Calculated properties

| formula | symmetry | system | method | remark | result | experiment |
|---|---|---|---|---|---|---|
| KCuO | #63 | - | PBEsol | without LO-TO splitting | top optical phonon 623 cm-1 | - |
| Ba2MnZn2As2O2 | I4/mmm | +1% biaxial strain in the (001) plane | r2SCAN | - | net moment 0.54 μB/atom | - |
| CsBr | #194 | input structure in space group P63/mmc | DD-r2SCANH | - | calculated smallest direct gap 6.953 eV | CsBr (Pm-3m): band gap 7.3 eV |
| Sc₂FeRu | #123 | - | RPA@PBEsol | doubtful: it includes the strain energy of another functional's geometry | energy of mixing from ScFe and ScRu in the Pm-3m structure -17.52 meV/atom | - |
| Ca₂CuO₃ | #71 | +2% equibiaxial strain in (100) | PBEsol | - | volume 12.6 Å³/atom | unstrained Ca2CuO3 (Immm): volume 12.56 Å³/atom (diffraction) |
| NbMoRhAl₅ | #25 | - | PBEsol | - | volume 15.0 Å³/atom | - |
| MgVO₃ | #63 | -3% [001] uniaxial strain, lateral dimensions fixed | AM05 | - | largest spin moment on one atom 0.969 μB | - |
| ScAu₅ | #123 | in the unit cell of YAu₅ | PBEsol | - | resistivity from phonons at 300 K (in the basal plane) 15.91 μΩ cm; resistivity from phonons at 300 K (along c) 23.30 μΩ cm; electron-phonon coupling constant λ 0.442; electrons' mean free path at 300 K 8.213 nm | - |
| Sc3NiCu2 | Cmmm | -3% biaxial strain in the (001) plane | PET-OMat-S (machine-learned potential) | - | lowest optical phonon at the zone centre (negative if imaginary) 58.89 cm⁻¹ | - |
| Ca₆AgAuIn₄ | #139 | - | PET-OMat-S (machine-learned potential) | doubtful: it relaxed to a cell whose proportions differ from the given one's by over 8% | shear modulus (Hill average) 18.98 GPa; Young's modulus (Hill average) 48.97 GPa; highest zone-centre vibration of the computed cell 190.6 cm⁻¹; energy of mixing from Ca3AgIn2 and Ca3AuIn2 in the P4/mmm structure 0.185 meV/atom; Poisson's ratio (Hill average) 0.290; longitudinal speed of sound in a polycrystal 3.553 km/s | - |
| Li₂SiS₃ | #36 | 4 GPa | r2SCAN | - | static permittivity 6.3 | - |
| Ba₄YLu₃O₁₀ | #5 | - | r2SCAN | - | volume 18.0 Å³/atom | - |
| Y₃Au₃Ag₃Al₂Ga | #44 | - | r2SCAN | - | energy of formation -0.56 eV/atom | - |
| AgHg₂GaS₄ | #121 | -1% equibiaxial strain in (001) | HISS+SOC | - | lowest optical phonon at the zone centre (negative if imaginary) 34.13 cm⁻¹ | - |
| Ca2RhAgGa | Imm2 | - | AM05 | - | density of states within about 0.2 eV of the Fermi level 0.481 states/eV per atom | - |
| SrCa₂F₆ | #162 | - | r2SCAN | doubtful | hole mass (harmonic mean over directions) 3.898 m_e | - |
| Zr₃As₄ | #220 | - | PET-OMAD-S (machine-learned potential) | - | volume 18.9 Å³/atom | - |
| CuAlTe₂ | #122 | 1.5 GPa | PBEsol | - | lattice constant a 5.949 Å; lattice constant c 11.85 Å; density 5.475 g/cm³; mean distance to the nearest neighbour 2.551 Å; shortest distance from Te to its first shell of neighbours 2.529 Å; longest distance from Te to its first shell of neighbours 2.618 Å | CuAlTe2 (chalcopyrite, I-42d) at ambient pressure: a = 5.96, c = 11.77 Å (298 K), density 5.5 g/cm³ |
| ScRhGa | #187 | - | HSE06 | - | volume 16.7 Å³/atom | - |
| ordered Ga₀.₂Al₀.₈P₀.₈Sb₀.₂ | #160 | - | r2SCAN | doubtful: two programs disagree under PBEsol | mean lattice thermal conductivity at 300 K 30.66 W/(m K); lattice thermal conductivity across the c axis at 300 K 38.98 W/(m K); lattice thermal conductivity along the c axis at 300 K 14.01 W/(m K); mean lattice thermal conductivity at 300 K with a single isotope of each element 31.24 W/(m K) | - |
| ordered Ba₀.₅Sr₀.₅In₀.₅Ga₀.₅Al | #44 | - | r2SCAN | - | density 4.524 g/cm³; mean distance to the nearest neighbour 2.973 Å; lattice constant a 6.483 Å; lattice constant b 6.520 Å; lattice constant c 16.10 Å; mean distance from Ga to its 4 nearest neighbours 2.733 Å | - |
| MoVTe₄ | #187 | -3% uniaxial deformation along [11̄00] | r2SCAN | - | net moment 0.17 μB/atom | - |
| Ba₂CrSbO₆ | #225 | +0.75% equibiaxial strain in (111) | PBE0 | - | volume 13.1 Å³/atom | - |
| Cd₃Sc₃P₃SeS₂ | #8 | - | PBEsol | - | calculated smallest direct gap 1.989 eV | - |
| KNaAsH | #156 | - | LDA | - | energy of formation -0.45 eV/atom | - |
| Mg₃GeS₄ | #121 | - | HSE06 | - | calculated band gap 1.97 eV | - |
| Be₂CdZn₂Te₅ | #119 | - | r2SCAN+D4 | - | mean electron mass 0.23 m_e | - |
| Cd3Zn2Sn | P4/mmm | - | r2SCAN | doubtful: the k-mesh, or the interpolation on it, may be too coarse | lattice constant a 3.105 Å; lattice constant c 12.68 Å | - |
| YInSc₂Ga₂N₆ | #8 | in the unit cell of YInSc₂Al₂N₆ | PBEsol | - | lowest optical phonon at the zone centre (negative if imaginary) 104.3 cm⁻¹; mean electronic relative permittivity 9.370; long-wavelength refractive index (mean over directions) 3.061 | - |
| Sn3Ge5 | R3m | - | rSCAN | - | density of states within about 0.2 eV of the Fermi level 0.091 states/eV per atom | - |
| Ni₂Pd₇ | #69 | - | PBEsol | doubtful: two programs disagree under PBEsol | density of states within about 0.4 eV of the Fermi level 1.484 states/eV per atom; largest spin moment on one atom 0.933 μB | - |
| ScGeIO6 | P312 | - | HSE06 | - | volume 13.1 Å³/atom | - |